First-principles data

formula; space group; system; functional; result; lab value
ordered In0.2Ga0.8P; R3m; uniaxial strain ε = -2% along [0001]; MS2; calculated lowest direct bandgap 1.451 eV; -
hexagonal MoTe2; -; uniaxial strain ε = -0.5% along [0001]; mBEEF; calculated lowest direct bandgap 1.033 eV; MoTe2 (P63/mmc): smallest direct gap 1.06 eV (roughly, as the A exciton's energy, at an unstated temperature, by spectroscopic ellipsometry, on exfoliated multilayer flakes)
In2Pb2O5; P4/mmm; -; DD-PBE0+SOC; calculated lowest direct bandgap 1.606 eV; -
Cs2Na3H5; C2/m; -; GW (G₀W₀@r2SCAN); calculated lowest direct bandgap 5.174 eV; -
Tl2NaKO2; Cm; -; EV93; calculated lowest direct bandgap 1.907 eV; -
TeSe2; C2/m; uniaxial strain ε = -1% along [001]; r2SCANh; calculated lowest direct bandgap 1.269 eV; -
Al3BN3P; P3m1; -; DFT-HSE06; calculated lowest direct bandgap 2.431 eV; -
CdLi4N2; R-3m; -; B1WC; calculated lowest direct bandgap 2.439 eV; -
BaPtO3; Cmcm; -; MVS; calculated lowest direct bandgap 1.518 eV; -
AuAgCs2Te2; P-6m2; +1% uniaxial deformation along [0001], cell otherwise fixed; r2SCAN50; "calculated lowest direct bandgap 2.640 eV; strain energy 0.408 meV per atom; longitudinal stress in uniaxial tension (+) or compression (−) 0.359 GPa"; -
ZnHg2MgS4; R3m; -; DFT-HSE06; calculated lowest direct bandgap 1.552 eV; -
ordered In0.2Al0.8P; R3m; under biaxial strain of +1% in the (0001) plane, other dimensions fixed; BLYP+D3(BJ); calculated lowest direct bandgap 1.987 eV; -
AgBaO4; P-1; -; DFT-HSE06; calculated lowest direct bandgap 2.369 eV; -
HfTeH2; I4mm; -; r2SCANh; calculated lowest direct bandgap 2.749 eV; -
SrBi2O6; P-31m; -; mTASK; calculated lowest direct bandgap 2.715 eV; -
SnSi7; P-4m2; -; DFT (LDA); calculated lowest direct bandgap 0.268 eV; -
wurtzite-stannite Cu2MgSiSe4; -; applied [010]–[100] shear of +4.5%; B3LYP; calculated lowest direct bandgap 2.433 eV; -
PdBaO3; P63mc; +2.4% uniaxial deformation along [11-20], cell otherwise fixed; GW (G₀W₀@HSE06); calculated lowest direct bandgap 4.106 eV; -
Sc2Sr2O5; C2/m; -; DFT-HSE06; calculated lowest direct bandgap 5.295 eV; -
CsIF6; R-3; ε_biax = -2% in the (10-10) plane; GW (G₀W₀@HSE06); calculated lowest direct bandgap 7.334 eV; -
Zr3TiO8; P-43m; -; DFT-HSE06; calculated lowest direct bandgap 5.228 eV; -
Cs2PbBr6; Fm-3m; -; r2SCANh; calculated lowest direct bandgap 1.286 eV; -
ZnCu2I4; I-42m; uniaxial strain ε = +1% along [100]; evGW@r2SCAN; calculated lowest direct bandgap 3.478 eV; ZnCu2I4 (I-42m): band gap 3.1 eV (film, optical absorption)
PdKCsC2; P3m1; at the lattice parameters of RbKPdC2; sX-LDA; calculated lowest direct bandgap 2.857 eV; -
h-MgO; P63/mmc; -1.5% biaxial strain in the (11-20) plane; DFT-HSE06; "calculated lowest direct bandgap 5.149 eV; strain energy 3.274 meV per atom; average of the two in-plane principal stresses (tension taken as positive) -3.023 GPa"; unstrained MgO (magnesia, Fm-3m): band gap 7.8 eV
Sc2Se3; P21/m; -; DFT-HSE06; calculated lowest direct bandgap 1.709 eV; Sc2Se3 (Fddd): band gap 2.13 eV
Sn2CN4; Aea2; -; DFT-HSE06; calculated lowest direct bandgap 3.023 eV; -
YCaAsS; R3m; -; LC-ωPBE; calculated lowest direct bandgap 6.267 eV; -
YLi2NaP2; P-3m1; at the lattice parameters of NaLi2YAs2; DFT (LDA); calculated lowest direct bandgap 1.275 eV; -
Ag3CuNa2Cl6; C2; ε_biax = -1.2% in the (100) plane; SCAN+rVV10; calculated lowest direct bandgap 1.272 eV; -
Al2InScN4; C2/m; ε_biax = +0.8% in the (100) plane; DFT-PBEsol; calculated lowest direct bandgap 2.098 eV; -
Al2GaInN4; P-42m; ε_biax = +2% in the (001) plane; PBEsol+D3(BJ); calculated lowest direct bandgap 1.907 eV; -